Ni1 Si2 (space group No. 225), under uniaxial strain of -1% in the [111] direction by GFN1-xTB (tight binding) (remark: without LO-TO splitting) -> ω_max(Γ) 198 1/cm
Al1 Ga2 In3 P6 (space group No. 8) by PET-OMAD-S (machine-learned potential) -> E_form -0.3 eV per atom
C1 Mo1 N1 Nb1 (space group No. 160), at 6 GPa by PBE -> change in cell volume -2.046 %
Hf1 O4 Si1 (space group No. 216) by MACE-MPA-0 (machine-learned potential) -> average volume per atom 23 A^3/atom; vs measured: Hf1 O4 Si1 (I41/amd): volume 10.73 Å³/atom (diffraction)